[r2SCAN] C15 YRh₂, substitutional La on the Y site (La_Y), x_La = 25%: lattice constant a = 7.546 Å, mean distance from the doped site to its 16 nearest neighbours = 3.181 Å, change in volume per atom = 1.705 %
[r2SCAN] WGeSi (C2/m): lattice constant a = 8.627 Å, lattice constant b = 3.267 Å, lattice constant c = 6.551 Å
[r2SCAN+D3(BJ)] trigonal TiMoS₃Se (P3m1, #156), substitutional Nb on the Ti site (Nb_Ti), 1 out of 4: lattice constant a = 3.273 Å, lattice constant c = 12.40 Å, mean distance from the doped site to its 6 nearest neighbours = 2.491 Å, change in volume per atom = 0.216 %
[PBE] orthorhombic HfWO₄ (Pmn2₁, #31): lattice constant a = 3.035 Å, lattice constant b = 9.820 Å, lattice constant c = 4.910 Å, density = 9.675 g/cm³, mean distance to the nearest neighbour = 2.021 Å, shortest distance between two atoms = 1.961 Å
[PBEsol] CuAu-type GaInP₂, substitutional Si on the In site (Si_In), x_Si = 25%: lattice constant a = 3.933 Å, lattice constant c = 5.662 Å, mean distance from the doped site to its 4 nearest neighbours = 2.339 Å, change in volume per atom = -3.242 %
[PBEsol] C1b MnPtSb: lattice constant a = 6.141 Å [experimental value: a = 6.201 Å]
[PBE+D3(BJ)] SnPtSe4 (P-3m1): lattice constant a = 3.810 Å, lattice constant c = 10.73 Å
[PBE+D3(BJ)] BiSbS3 (R3m): lattice constant a = 3.949 Å, lattice constant c = 27.30 Å, density = 5.768 g/cm³, mean distance to the nearest neighbour = 2.737 Å, mean distance from S to its 3 nearest neighbours = 2.762 Å
[PBEsol] monoclinic VCo₂NiSi₂ (P2₁/m, #11): lattice constant a = 5.530 Å, lattice constant b = 3.540 Å, lattice constant c = 6.866 Å, density = 7.008 g/cm³, mean distance to the nearest neighbour = 2.286 Å, β of the conventional cell = 90.13 °
[PBEsol] hexagonal Ti₂TaAlC₂ (P6₃mc, #186), substitutional Nb on the Ta site (Nb_Ta), x_Nb = 16.7%: lattice constant a = 3.071 Å, lattice constant c = 18.52 Å, mean distance from the doped site to its 3 nearest neighbours = 2.140 Å, change in volume per atom = 0.044 %
[PBEsol] orthorhombic silicon carbide (Amm2, #38), substitutional Li on the Si site (Li_Si) (next to 4 C), ε_biaxial = +3%, strain plane (001) in the ordered-cell basis, doping level 1/16: lattice constant a = 3.180 Å, lattice constant b = 6.475 Å, lattice constant c = 8.928 Å, mean distance from the doped site to its 4 nearest neighbours = 2.422 Å, change in volume per atom = 1.395 %
[r2SCAN] orthorhombic Al₂TaNbO₈ (Pnc2, #30), substitutional Hf on the Ta site (Hf_Ta), 1 out of 4: lattice constant a = 4.777 Å, lattice constant b = 4.493 Å, lattice constant c = 11.32 Å, mean distance from the doped site to its 6 nearest neighbours = 2.082 Å, change in volume per atom = 1.012 %
[PBE] pyrite-type palladium disulfide (Pa3̄, #205), substitutional Te on the S site (Te_S), 1 out of 16: lattice constant a = 6.011 Å, mean distance from the doped site to its nearest neighbour = 2.413 Å, change in volume per atom = 2.859 %
[r2SCAN+D3(BJ)] In3GaTe4 (P3m1), Cd substituting for In (site 2 of 3), 16.7% Cd: lattice constant a = 4.254 Å, lattice constant c = 17.34 Å, mean distance from the doped site to its 4 nearest neighbours = 2.787 Å, change in volume per atom = -1.345 %
[PBE] ZrTi3Si4 (Cmc21), Al substituting for Si (site 3 of 3), 1 in 16: lattice constant a = 7.396 Å, lattice constant b = 10.23 Å, lattice constant c = 6.695 Å, mean distance from the doped site to its 9 nearest neighbours = 2.656 Å, change in volume per atom = 0.800 %
[PBEsol] FeCoPtNi (Pmmm), Cu substituting for Co, 12.5% Cu: lattice constant a = 3.593 Å, lattice constant b = 3.617 Å, lattice constant c = 3.679 Å, mean distance from the doped site to its 12 nearest neighbours = 2.587 Å, change in volume per atom = 0.338 %